Simulation summary

Crystal & Symmetry & Case & Method & Remark & Theoretical band gap [eV] & experiment \\
\hline
BaSrAg2S2Se & Cm & - & LDA (VWN) & - & 0.87 & - \\
Nb6AlBi intermetallic & Pm-3 & on the lattice of Nb6InBi & PBEsol+SOC & - & 0.00 & - \\
rhombohedral bismuth telluride & - & -2.4% uniaxial strain along [1-100] & HISS & - & 0.99 & unstrained Bi2Te3 (R-3m): band gap 0.14 eV (298 K, indirect) \\
lithium iridium selenide LiIrSe2 & P-3m1 & on the lattice of LiIrS2 & PBEsol & - & 0.52 & - \\
NaCl & P42/mnm & - & r2SCAN & - & 5.51 & NaCl (Fm-3m): band gap 8.81 eV \\
indium manganese gallium fluoride InMnGaF6 & P312 & -3% biaxial strain in the (0001) plane & PBEsol0 & - & 5.10 & - \\
yttrium oxide YO2 & C2/m & on the lattice of LaO2 & HSE06 & - & 5.13 & - \\
ZnGa2SeS3 & Cm & - & HISS & - & 3.17 & - \\
ordered InSe0.25S0.75 & Cm & -0.5% biaxial strain in the (100) plane & r2SCAN50 & - & 3.81 & - \\
barium hafnium lead oxide Ba3Hf2PbO9 & P-3m1 & - & PBEsol0 & - & 5.65 & - \\
high-pressure delta-vanadium pentoxide & - & +3% shear strain between [001] and [010] & r2SCAN & - & 1.65 & unstrained V2O5 (orthorhombic layered (Pmmn)): optical gap 2.38 eV (optical reflectance) \\
ordered Mg0.25Zn0.75O & P-43m & -4.5% uniaxial strain along [001], other dimensions held & HSE06 & - & 3.11 & Mg0.25Zn0.75O (alloy, P63mc): band gap 3.83 eV (film, optical absorption) \\
ordered ZnS0.5Se0.5 & P3m1 & - & HSE06 & - & 2.68 & - \\
MgZr3 intermetallic & P-6m2 & - & PBEsol & - & 0.00 & - \\
Ta3Nb4 intermetallic & I4/mmm & - & HSE06 & - & 0.00 & - \\
ScPd2In2 intermetallic & P-3m1 & - & SCAN+rVV10 & - & 0.00 & - \\
beryllium cadmium oxide BeCdO2 & Pmn2_1 & - & HSE06 & - & 2.69 & - \\
orthorhombic cesium lead bromide & - & +2.4% uniaxial strain along [100], other dimensions held & PBEsol & - & 2.78 & - \\
calcium magnesium indium nitride CaMg2In2N4 & Cm & - & HSEsol & - & 1.59 & - \\
BaCu2GeSe4 & I222 & +1.5% biaxial strain in the (001) plane & HSE06 & - & 1.34 & unstrained BaCu2GeSe4 (trigonal, P31): band gap 1.88 eV (single crystal) \\
CsVSSe2 & P-1 & - & r2SCAN & - & 0.35 & - \\
lithium phosphate & I-42m & - & HSE06 & - & 7.97 & Li3PO4 (γ, Pnma): band gap 8.0 eV (single crystal) \\
KMg4Sb3 & R-3m & - & DD-r2SCANH & - & 1.54 & - \\
Li3ClI2 & Imm2 & +1.5% biaxial strain in the (001) plane & HSE12s & - & 5.25 & - \\
MoSSe & Cm & - & rVV10 & - & 0.78 & MoSSe (P3m1): optical gap 1.78 eV (film, 1 layer, 0 K, photoluminescence of the neutral exciton) \\
RbMgBi intermetallic & P4/nmm & -2.25% biaxial strain in the (110) plane & WC & - & 0.38 & - \\
barium lutetium iron oxide Ba2LuFeO6 & Fm-3m & - & HSE06 & not the ground state; doubtful: two programs disagree under PBEsol & 1.83 & - \\
Co3Al intermetallic & I4/mmm & - & HSEsol & - & 0.00 & - \\
NiPtGe & F-43m & - & PBEsol+DMFT & - & 0.00 & - \\
Ga2SSe2 & I4_1md & - & HSE06 & - & 2.84 & - \\
ZnPd3Cu4 intermetallic & Im-3m & - & HSE06 & - & 0.00 & - \\
Ga2TeS2 & I4_1md & - & HSE06 & - & 3.06 & - \\